Calculated properties

| Compound | Space group | Case | Method | Remark | Result | experiment |
|---|---|---|---|---|---|---|
| ScInSi2O7 | C2 | strained +4.5% in shear between [010] and [001] | PW91 | - | calculated lowest direct bandgap 3.469 eV | - |
| scandium orthoaluminate (ScAlO3) | Cm | - | SevenNet-l3i5 (machine-learned potential) | - | bulk modulus 158 GPa | ScAlO3 (GdFeO3-type perovskite, Pnma): bulk modulus 218 GPa (isothermal, from high-pressure compression) |
| TiWN2 | P3m1 | - | PBE | - | a-axis lattice constant 3.061 Å; c-axis lattice parameter 5.900 Å; crystallographic density Dx 9.007 g/cm³; avg. NN distance rNN 1.950 Å | - |
| Li4AuCuSb2 | R3m | +2% biaxial strain parallel to (0001) | optB88-vdW | - | mean atomic volume 18 Å3/atom | - |
| nickelous oxide (NiO) | R-3m | -2.4% biaxial strain parallel to (11-20) | PBEsol | - | magnetic moment 0.0 μB/atom | - |
| Co2PtNiSi4 | Pm | uniaxial strain ∥ [010]: -2.4% | GFN1-xTB (tight binding) | doubtful: it relaxed to a cell whose proportions differ from the given one's by over 8% | mean atomic volume 14 Å3/atom | - |
| Sc4In3N7 | R3m | - | PET-OMAD-S (machine-learned potential) | - | bulk modulus 188 GPa | - |
| copper indium oxide (CuInO2) | P4mm | at the lattice parameters of CuGaO2 | LDA | - | near-Fermi-level density of states (DOS, window half-width ≈ 0.2 eV) 0.315 states/eV per atom; Fermi velocity averaged over the Fermi surface 5.424 10⁵ m/s | - |
| tetragonal rutile tin(IV) oxide | - | - | LDA | without LO-TO splitting | highest-frequency Γ mode without LO–TO splitting 749 cm⁻¹ | highest zone-centre phonon 773 cm⁻¹ (rutile (cassiterite), Raman) |
| germanium(IV) selenide (GeSe2) | P-3m1 | - | LDA | - | near-Fermi-level density of states (DOS, window half-width ≈ 0.2 eV) 0.313 states/eV per atom; Fermi velocity averaged over the Fermi surface 3.691 10⁵ m/s | - |
| TaVO5 | P2/m | +3% biaxial strain parallel to (001) | PBEsol | - | distance from oxygen to the furthest atom in its first coordination sphere 1.952 Å; perpendicular strain ε⊥ along the (001) normal -1.044 % | - |
| PbSrHf2O6 | P4/mmm | at the lattice parameters of BaSrHf2O6 | r²SCAN | doubtful | hole conductivity effective mass (directional harmonic mean) 1.521 m_e | - |
| Cd2Zn8S8TeSe | Pm | uniaxial strain ∥ [100]: +1.5% | HSE06@PBE | - | calculated band gap Eg 1.5 eV | - |
| Si3C5 | P-43m | - | PBE | - | E_f 0.2 eV atom⁻¹ | - |
| InAlPSb | P3m1 | - | PBE | - | a-axis lattice constant 4.254 Å; c-axis lattice parameter 7.136 Å; crystallographic density Dx 4.374 g/cm³; avg. NN distance rNN 2.585 Å; minimum distance from Al to its nearest neighbors 2.534 Å; distance from aluminum to the furthest atom in its first coordination sphere 2.688 Å | - |
| NbNiAl2 | I-4m2 | +4.5% shear strain between [110] and [001] | r²SCAN | - | near-Fermi-level density of states (DOS, window half-width ≈ 0.2 eV) 0.806 states/eV per atom; Fermi velocity averaged over the Fermi surface 3.083 10⁵ m/s; E_strain 4.435 meV/atom; shear stress 2.241 GPa | - |